Computed values

Crystal & Symmetry & System & Method & Remark & Result & lab value \\
\hline
ordered In$_{0.5}$Al$_{0.5}$P & P$\bar{4}$m2 & +1.6% (001) biaxial strain & LDA & without LO-TO splitting & ω$_{max}$(Γ) 411 cm⁻¹ & - \\
BaPbHf$_{2}$O$_{6}$ & P4/mmm & - & HSE06@PBE & - & theoretical bandgap 4.89 eV & - \\
GeSi2N4 & Imma & - & PBEsol & - & maximum first-shell Si–neighbour separation r$_{max}$ 1.914 angstrom & - \\
ordered Ba$_{0.5}$Ca$_{0.5}$Al$_{3.5}$Ga$_{0.5}$ & P2 & - & PBE & - & minimum first-shell distance around Ca 3.402 angstrom; maximum first-shell Ca–neighbour separation r$_{max}$ 3.616 angstrom & - \\
ordered In$_{0.5}$Ga$_{0.25}$Al$_{0.25}$As & Pmm2 & -1.6% (100) biaxial strain & PET-MAD-S 1.6 (machine-learned potential) & - & E(ε) − E(0) 5.060 meV/atom; mean biaxial stress (tension positive) -2.010 GPa & - \\
Nb$_{2}$W$_{3}$C$_{2}$N$_{3}$ & Pm & - & PET-OMat-S (machine-learned potential) & - & lowest zone-centre optic mode frequency (negative when imaginary) 156.3 cm⁻¹ & - \\
Hf$_{4}$TiSnS$_{12}$ & - & freestanding sheet & PBEsol & - & conduction band minimum below the vacuum level 5.85 eV & - \\
ordered Al$_{0.5}$Ga$_{0.5}$As$_{0.5}$P$_{0.5}$ & Pmm2 & -1.2% (010) biaxial strain & r²SCAN+rVV10 & - & average volume per atom 21.0 A^3/atom & - \\
ordered CsCl$_{0.5}$Br$_{0.5}$ & P4/mmm & - & revPBE & - & theoretical bandgap 4.68 eV & - \\
ordered W$_{0.25}$Mo$_{0.75}$S$_{2}$ & P$\bar{6}$m2 & - & PBE+D3(BJ) & - & K$_{0}$ 63 GPa & - \\
cuprite-type disilver oxide & - & - & rSCAN & - & average volume per atom 17.9 A^3/atom & volume = 17.50 Å³/atom (diffraction) \\
wurtzite Si$_{0.5}$Ge$_{0.5}$ & P6$_{3}$mc & +1.2% (11$\bar{2}$0) biaxial strain & PBEsol & - & E(ε) − E(0) 3.598 meV/atom; mean biaxial stress (tension positive) 2.214 GPa & - \\
La$_{2}$NiZnSb$_{4}$ & P$\bar{4}$m2 & -1.6% (110) biaxial strain & PBEsol & - & electronic density of states near the Fermi level (within about 0.2 eV) 0.325 states/eV per atom; E(ε) − E(0) 5.367 meV/atom; mean biaxial stress (tension positive) -2.291 GPa & - \\
Al$_{2}$BN$_{3}$ & P3m1 & - & SCAN & - & theoretical direct gap E$_{g}$,dir 5.022 eV & - \\
ordered AlP$_{0.2}$As$_{0.8}$ & Cm & - & PBEsol & doubtful & electron band mass 0.31 m₀ & - \\
PbAl$_{2}$SnO$_{6}$ & R32 & - & MACE-MPA-0 (machine-learned potential) & without LO-TO splitting & ω$_{max}$(Γ) 726 cm⁻¹ & - \\